Computed values

At the DFT (r2SCAN) level, MoNi3 [Pmmn] shows an average DOS within approximately ±0.4 eV of the Fermi level of 0.748 states/eV per atom.

At the rSCAN level, tetragonal ordered Pt3Sb0.5As0.5 [I4mm, tetragonal] (1/1 superlattice) shows an average DOS within approximately ±0.4 eV of the Fermi level of 0.412 states/eV per atom.

According to DFT (PBE), full-Heusler MnCo2Sb has an average DOS within approximately ±0.4 eV of the Fermi level of 0.443 states/eV per atom, a spin polarization P close to the Fermi level of 8.83 % and a largest local spin magnetic moment μ_spin of 3.474 μB.

At the DFT (PBEsol) level, TiTaWVC2 [Pm] (2 + 2 superlattice) (remark: doubtful: the average over energy may be far from the value at the Fermi level itself, and can even change the other way) shows an average DOS within approximately ±0.4 eV of the Fermi level of 0.478 states/eV per atom.

At the DFT (r2SCAN) level, orthorhombic Zn2NiPd [Pmmm, orthorhombic] shows an average DOS within approximately ±0.4 eV of the Fermi level of 0.292 states/eV per atom.

According to DFT (PBE), hexagonal MoN [P63/mmc, hexagonal] has an average DOS within approximately ±0.4 eV of the Fermi level of 0.420 states/eV per atom.

According to DFT (LDA), monoclinic Nb2ZrHfSe8 [P2/m, monoclinic] has an average DOS within approximately ±0.4 eV of the Fermi level of 0.469 states/eV per atom.

According to DFT (PBEsol), Ni [Fm-3m] has an average DOS within approximately ±0.4 eV of the Fermi level of 1.526 states/eV per atom, a spin polarization P close to the Fermi level of -65.59 %, a largest local spin magnetic moment μ_spin of 0.628 μB, a free-carrier plasma energy averaged over all directions of 7.240 eV and a direction-averaged ρλ of 3.909 10⁻¹⁶ Ω m². As measured, it has an ordered moment of 0.62 μB (for Ni, neutron scattering) and a plasma energy of 4.88 eV (Drude fit by eye to infrared optical constants). As measured, Ni (Fm-3m) has a product of resistivity and mean free path of 18.3 10⁻¹⁶ Ω m² (film, 295 K, by Fuchs' model, Fuchs-Sondheimer fit of resistivity against thickness).

At the DFT (PBEsol) level, trigonal In3AsSb2 [P3m1, trigonal] shows an average DOS within approximately ±0.4 eV of the Fermi level of 0.060 states/eV per atom.

At the DFT (LDA) level, monoclinic NbZrCaBaO6 [Cm, monoclinic] (1/1 superlattice) (remark: doubtful) shows an average DOS within approximately ±0.4 eV of the Fermi level of 0.207 states/eV per atom.

At the DFT (PBEsol) level, tetragonal CoFe4 [I4/m, tetragonal] shows an average DOS within approximately ±0.4 eV of the Fermi level of 0.798 states/eV per atom, a spin polarization P close to the Fermi level of 9.63 % and a largest local spin magnetic moment μ_spin of 2.413 μB.

At the r2SCAN+D3(BJ) level, trigonal SnSTe [P3m1, trigonal] shows an average DOS within approximately ±0.4 eV of the Fermi level of 0.342 states/eV per atom.

According to DFT (LDA), monoclinic PtPdGeSi [Pm, monoclinic] (1/1 superlattice) has an average DOS within approximately ±0.4 eV of the Fermi level of 0.273 states/eV per atom.

According to DFT (PBE), hexagonal AuYGe [P63mc, hexagonal] (remark: doubtful) has an average DOS within approximately ±0.4 eV of the Fermi level of 0.192 states/eV per atom.

According to DFT (PBE), hexagonal Sn [P63/mmc, hexagonal] (remark: doubtful) has an average DOS within approximately ±0.4 eV of the Fermi level of 0.583 states/eV per atom.

At the DFT (PBE) level, orthorhombic Ni2BC [Pmma, orthorhombic] (1/1 superlattice) shows an average DOS within approximately ±0.4 eV of the Fermi level of 0.436 states/eV per atom.

At the DFT (LDA) level, PdPtAu2 [P-6m2] (1 + 1 superlattice) shows an average DOS within approximately ±0.4 eV of the Fermi level of 0.643 states/eV per atom, a G_VRH of 55.08 GPa, a Hill Young's modulus EH of 152.9 GPa, a C11 of 345.7 GPa, a C12 of 192.1 GPa and a C13 of 163.0 GPa.

At the DFT (PBEsol) level, hcp Pt [P63/mmc, hexagonal] shows an average DOS within approximately ±0.4 eV of the Fermi level of 1.543 states/eV per atom.

At the DFT (LDA) level, tetragonal NiCoFe2Mn2 [P4mm, tetragonal] (1/1 superlattice) shows an average DOS within approximately ±0.4 eV of the Fermi level of 1.490 states/eV per atom, a spin polarization P close to the Fermi level of 5.71 % and a largest local spin magnetic moment μ_spin of 2.396 μB.

At the PW91 level, hexagonal ordered Mo0.5W0.5B2 [P-6m2, hexagonal] (2/2 superlattice) shows an average DOS within approximately ±0.4 eV of the Fermi level of 0.267 states/eV per atom.

At the DFT (PBEsol) level, monoclinic Pt2Ni2GeSi3 [Pm, monoclinic] (2/2 superlattice) shows an average DOS within approximately ±0.4 eV of the Fermi level of 0.282 states/eV per atom.

At the DFT (PBE) level, RuPtNi2Ge4 [Pm] shows an average DOS within approximately ±0.4 eV of the Fermi level of 0.348 states/eV per atom.

At the optB88-vdW level, HfMoCN [P-3m1] (2 + 2 superlattice) shows an average DOS within approximately ±0.4 eV of the Fermi level of 0.577 states/eV per atom.

According to WC, orthorhombic InAgAu2 [Pmm2, orthorhombic] has an average DOS within approximately ±0.4 eV of the Fermi level of 0.253 states/eV per atom.

At the DFT (r2SCAN) level, trigonal W2ZrHfN4 [P-3m1, trigonal] (1/1 superlattice) shows an average DOS within approximately ±0.4 eV of the Fermi level of 0.299 states/eV per atom.

According to RPBE, HfNbCN [R3m] has an average DOS within approximately ±0.4 eV of the Fermi level of 0.332 states/eV per atom.

According to DFT (PBE), orthorhombic VTiSi2 [Immm, orthorhombic] has an average DOS within approximately ±0.4 eV of the Fermi level of 0.651 states/eV per atom.

At the MS2 level, TaNbCN [P3m1] (3 + 3 superlattice) shows an average DOS within approximately ±0.4 eV of the Fermi level of 0.463 states/eV per atom.

At the DFT (PBE) level, Sr2HfTaO6 [P4/mmm] (1 + 1 superlattice) shows an average DOS within approximately ±0.4 eV of the Fermi level of 0.181 states/eV per atom.

At the MS2 level, orthorhombic InCuAu2 [Pmmm, orthorhombic] shows an average DOS within approximately ±0.4 eV of the Fermi level of 0.289 states/eV per atom.

At the SCAN level, Hf2Zr2CN3 [Cm] (4 + 4 superlattice) shows an average DOS within approximately ±0.4 eV of the Fermi level of 0.266 states/eV per atom.

At the DFT (PBEsol) level, monoclinic Mo2WTaAs2P2 [Pm, monoclinic] (1/1 superlattice) shows an average DOS within approximately ±0.4 eV of the Fermi level of 0.474 states/eV per atom.